First-principles data

1. wurtzite AlN (P63mc), (10-10) surface, 10.8 Å film: r²SCAN (remark: doubtful: it includes the strain energy of another functional's geometry) E_surf 2.38 J/m^2
2. MoWS₄ (C2/m), two-dimensional crystal, number of layers: 1: GGA-PBE ionisation energy 5.90 eV
3. BaSeS₃(100) surface (P2₁/m), thickness t = 21.7 Å: GGA-PBEsol EA 3.77 eV
4. WMoS2Se2 (P-6m2), P substituting for S, 1 in 8: PBE+D3(BJ) ΔE_sub 1.61 eV
5. Nb₂TaC₃(001) surface (I4/mmm), thickness t = 6.7 Å: SCAN density of states within about 0.2 eV of the Fermi energy 0.348 states/eV per atom
6. NiCoSi (Pmn2₁): PET-OMat-S (machine-learned potential) V/N 10.8 A^3/atom
7. ZnCdO₂ (R3m): MACE-MPA-0+D3(BJ) (machine-learned potential) V/N 14.2 A^3/atom
8. GePb₂(100) surface (I4̄m2), thickness t = 7.0 Å: GGA-PBE WF 4.03 eV
9. Mo₂S₃Se (P1̄), substitutional indium on the molybdenum site (In_Mo) (next to 4 S and 2 Se), substitution level 1/8: MS2 (remark: doubtful: it includes the strain energy of another functional's geometry) ΔE_sub 5.18 eV
10. CoW₂B₂(100) surface (Immm), thickness t = 7.9 Å: LDA (remark: doubtful: it includes the strain energy of another functional's geometry) E_surf 4.39 J/m^2
11. MoW₂S₆ (Cm): PBE+D3(BJ) heat of formation -0.97 eV per atom
12. Ge₂Si₃ (C2/m), substitutional arsenic on the germanium site (As_Ge) (next to 1 Ge and 3 Si), substitution level 1/12: r²SCAN unit-cell edge length a 12.96 Å, b lattice parameter 3.903 Å, cell length c 9.555 Å, average of the 4 shortest interatomic distances from the doping site 2.455 Å, relative variation of the volume per atom -0.238 %
13. Al₄As₃P (P4̄3m): GW (G0W0 from PBEsol) calculated bandgap 1.87 eV
14. AlGa₂PAs₂ (Pm), neutral arsenic on the phosphorus site (As_P) (next to 3 Al and 1 Ga), 24 atoms per supercell, pure elements as reference: r²SCAN (remark: doubtful: it includes the strain energy of another functional's geometry) defect formation energy 0.23 eV
15. SnGeSi (Cm), (010) surface, 8.4 Å film, hydrogen-capped: HSE06 calculated minimum direct band gap 1.847 eV
16. orthorhombic GeS (Pnma): PBE0@PBE calculated minimum direct band gap 2.484 eV [lab value: smallest direct gap = 1.6 eV (single crystal, room-temperature absorption)]